Computed values

- ordered W0.5Mo0.5SSe (space group Cm): r2SCAN hole mass (harmonic mean over directions) 0.731 m_e
- Zr5CN4 (space group R-3m), neutral Zr vacancy (site 1 of 3), 30-atom supercell: PBEsol density of states within about 0.4 eV of the Fermi level 0.242 states/eV per atom
- Fe (elemental iron) (space group R-3m), substitutional Co impurity, 3.12% Co doping, +4.5% biaxial strain in the (111) plane: PBEsol density of states within about 0.4 eV of the Fermi level 0.901 states/eV per atom, spin polarisation near the Fermi level 22.69 %, net spin moment of the cell 71.65 μB, largest spin moment on one atom 2.360 μB
- ordered Sn0.25Ge0.375Si0.375 (space group P1), Ga substituting for Si (site 4 of 6), substituted fraction x = 1/12: PBE (remark: doubtful: it includes the strain energy of another functional's geometry) substitution energy -0.14 eV
- WNi intermetallic (space group P4/mmm), (110) facet, 11.3 Å slab: LDA (remark: doubtful: it includes the strain energy of another functional's geometry) surface energy 3.19 J/m²
- NaSn3 intermetallic (space group Pm-3m): WC volume 26.2 Å³ per atom
- HfTa2C3 (hafnium tantalum carbide) (space group P-3m1), (10-10) facet, 5.5 Å slab: PBEsol surface energy 4.12 J/m²
- KMnAs (space group P4/nmm): PBE density of states within about 0.4 eV of the Fermi level 0.099 states/eV per atom, largest spin moment on one atom 3.823 μB [expt.: ordered moment = 4.03 μB (powder, for Mn, 14 K, neutron diffraction)]
- (010) Nb2GeS surface (space group Imm2), 3.5 Å slab: PBE work function 4.71 eV
- AgAl3, (11-20) film, about 10 Å thick, with Zn for the outermost Ag: PBEsol density of states within about 0.2 eV of the Fermi level 0.453 states/eV per atom
- (100) antiferrodistortive strontium titanium trioxide surface, 5.5 Å slab: PBEsol mean distance to the nearest neighbour 1.954 Å, distance between the film's outermost nuclei 4.646 Å, shortest distance between two atoms 1.766 Å
- CsCl-type ruthenium monoaluminide, neutral Al-on-Ru antisite defect, 32-atom cell, Al-rich growth conditions: PBEsol defect formation energy -1.01 eV
- (010) GaBO2S surface (space group Ima2), 18.0 Å slab: MACE-MPA-0 (machine-learned potential) surface energy 0.27 J/m²
- (11-20) wurtzite aluminium antimonide surface, 10.9 Å slab: RPBE electron affinity 3.75 eV [expt.: AlSb (zincblende, F-43m): electron affinity = 3.65 eV]
- SrCaN (strontium calcium nitride) (space group P2/m), (110) facet, 12.6 Å slab: r2SCAN work function 2.19 eV
- TaWSi4 (space group Cmmm), (100) surface, 9.1 Å film: PET-OMat-S (machine-learned potential) surface energy 1.97 J/m²
- (11-20) ordered Cd0.25Zn0.75O surface (space group P3m1), 6.7 Å slab: PBE electron affinity 4.82 eV
- ordered Sn0.3Ge0.6Si0.1 (space group Cm), neutral Sn vacancy (site 2 of 3), 30-atom supercell: PBE mean outward shift of the defect site's first shell of neighbours -0.475 Å, largest shift of a host atom 0.497 Å
- KSn2AsBr2 (space group P-6m2), (11-20) surface, 6.3 Å film: r2SCAN surface energy 0.29 J/m²
- CdHg2Te3 (cadmium mercury telluride) (space group Imm2), (010) facet, 13.8 Å slab: PBEsol electron affinity 4.46 eV
- (11-20) ordered GaP0.5As0.25Sb0.25 surface (space group R3m), 10.0 Å slab: PBE (remark: doubtful: it includes the strain energy of another functional's geometry) surface energy 0.47 J/m²
- MoSiC2 (space group P-4m2), Sb substituting for Mo, substituted fraction x = 1/8: WC (remark: doubtful: it includes the strain energy of another functional's geometry) substitution energy 1.09 eV
- ordered WSe0.5Te1.5 (space group Pm), nanosheet, 1L: r2SCAN (remark: doubtful) electron affinity 4.49 eV
- InAs (indium monoarsenide) (space group P3m1), neutral H interstitial, 36-atom supercell at +2% equibiaxial strain parallel to (0001), In-rich growth conditions: PBEsol (remark: doubtful) defect formation energy 0.92 eV